{"formula": "Si2Se3", "sg": "P-31m", "case": "on the lattice of Si2Te3", "xc": "LDA+SOC", "electronic DOS in a window of about ±0.2 eV centered on the Fermi energy [states/eV per atom]": 0.566}
{"formula": "CaAl2Sb", "sg": "P4/mmm", "xc": "rev-vdW-DF2", "electronic DOS in a window of about ±0.2 eV centered on the Fermi energy [states/eV per atom]": 0.475}
{"formula": "Na2PdCl6", "sg": "R-3", "xc": "PET-MAD-S 1.6+D3(BJ) (machine-learned potential)", "lowest optical phonon frequency at Γ (imaginary shown as negative) [cm⁻¹]": 47.53}
{"formula": "MnPt3Co2", "sg": "Pmm2", "xc": "PBEsol+DMFT", "highest long-lived on-site d-electron moment in the paramagnetic (PM) phase [μB]": 3.514, "largest instantaneous d-shell magnetic moment [μB]": 3.694}
{"formula": "Si", "sg": "Ia-3", "measured": "volume 18.26 Å³/atom (diffraction)", "xc": "DFT (PBEsol)", "V/N [A^3/atom]": 18}
{"formula": "C2H8ClNOGe", "sg": "P-1", "case": "at 1.5 GPa", "xc": "DFT-LDA", "harmonic average of the effective mass of holes over crystal directions [m_e]": 2.793}
{"formula": "HfPtS3Te", "sg": "P3m1", "case": "+3% uniaxial strain along [0001]", "xc": "r²SCAN+rVV10", "V/N [A^3/atom]": 24}
{"formula": "magnesium thioaluminate", "sg": "R-3m", "xc": "DFT-LDA", "heat of formation [eV/atom]": -1.3}
{"formula": "β-cesium lead bromide", "case": "-3% uniaxial strain along [001]", "xc": "r²SCAN+D3(BJ)", "calculated electronic band gap [eV]": 2.2}
{"formula": "tetragonal dichromium boride", "case": "+2% uniaxial strain along [001], other dimensions held", "xc": "DFT (PBEsol)", "reflectance at 589 nm [%]": 59.30, "refractive index at 589 nm": 3.707, "extinction coefficient k at 589 nm": 3.779, "refractive index at 193 nm": 1.328, "extinction coefficient k at 193 nm": 2.350}
{"formula": "In5BP3Sb3", "sg": "P3m1", "xc": "SevenNet-0 (machine-learned potential)", "V/N [A^3/atom]": 28}
{"formula": "CuAg4", "sg": "Immm", "xc": "DFT (PBEsol)", "compression modulus [GPa]": 126}
{"formula": "Nb5Ag2", "sg": "I4/mmm", "case": "+2.4% biaxial strain in the (110) plane", "xc": "MGGAC", "electronic DOS in a window of about ±0.2 eV centered on the Fermi energy [states/eV per atom]": 0.867}
{"formula": "Pd4Ag5", "sg": "Immm", "case": "-1.5% biaxial strain in the (100) plane", "xc": "hybrid DFT (HSE06)", "remark": "doubtful", "strain-induced change in total energy [meV/atom]": 4.339}
{"formula": "PtMoSe4", "sg": "C2/m", "xc": "rev-vdW-DF2", "remark": "without LO-TO splitting", "ω_max(Γ) [cm⁻¹]": 236}
{"formula": "GaAlNBi", "sg": "P3m1", "xc": "DFT (r2SCAN)", "heat of formation [eV/atom]": -0.1}